First-principles data

compound; space group; system; theory; remark; result; lab value
NaBa2TlPo4; No. 121; -; r²SCAN; -; high-frequency dielectric constant ε∞ 10.73; -
Li2CaPd2; I4/mmm; wavelength: 633, thickness: 10; GGA-PBEsol; -; "minimum plasma energy over polarizations 3.82 eV; R(633 nm) 64 %; plasmonic quality factor −ε1/ε2 at 633 nm 0.69; L* 80; a* value 3; b* (yellowness/blueness) 8"; -
Rb2K5ZnSn; No. 187; -; r²SCAN; -; ρ(300 K) for 8 nm × 8 nm wire from r2SCAN 24.4 μΩ·cm; -
As2Xe; No. 194; -; r2SCAN+D4; -; "electron effective mass for density of states calculations 0.21 m_e; closest approach in energy of the next band to the lowest conduction band in the vicinity of the CBM 0.08 eV; electron effective mass in the lightest direction 0.11 m_e; effective electron mass mn* in the direction of largest mass 0.89 m_e; interband spacing to the next-higher band at the electron band edge 0.22 eV; hole DOS mass 2.04 m_e"; -
Sc3HgO; No. 221; -; r²SCAN; -; V/N 17.0 A^3/atom; -
BaMg2Sn2; No. 129; wavelength: 633, thickness: 10; r2SCAN+rVV10, for the best-conducting or the mean polarisation; above a zero of ε1 at 1.38 eV that is too damped to count; lowest plasmon energy (best-conducting or mean polarization) 11.23 eV; -
monoclinic neodymium niobate; -; -; r²SCAN; -; V/N 13.4 A^3/atom; volume = 13.22 Å³/atom (diffraction)
β1-trinickel silicide; -; -; phonons alone in PBEsol, at 300 K; -; electron mean free path λ (300 K) 11.1 nm; -
CsZrBrCl6; No. 12; -; r2SCAN+rVV10; -; net magnetic moment μ 0.00 μB per atom; -
Cu2Ge4SiSe7; No. 44; -; r²SCAN; -; V/N 23.1 A^3/atom; -
Hg2CrO4; No. 13; -; r2SCAN+rVV10; -; V/N 17.5 A^3/atom; -
CaNH; R3m; -; r2SCAN+rVV10; -; "ρ 2.74 g/cc; E_hull (compound itself excluded from the hull) 35 meV atom⁻¹; E_coh per atom 4.06 eV per atom"; -